trigonal BaInAs in P3m1 by PBEsol => computed band gap 0.48 eV
monoclinic KSnClI2 in P21/m by DD-RSH-CAM => computed band gap 3.41 eV
rhombohedral CaHOF in R3m, -0.8% biaxial strain in the (0001) plane by PBEsol => computed band gap 5.03 eV
LaZnSi in Pmmm by PBEsol => computed band gap 0.00 eV
rhombohedral Y2ScAlS6 in R3 by HSE06 => computed band gap 2.89 eV
In3GaSb4 in Amm2 by PBEsol => computed band gap 0.00 eV
trigonal HfNbN2 in P-3m1 by HISS => computed band gap 0.00 eV
NiAs-type MgTe in P63/mmc by WC => computed band gap 0.81 eV [experiment: MgTe (F-43m): band gap = 3.6 eV]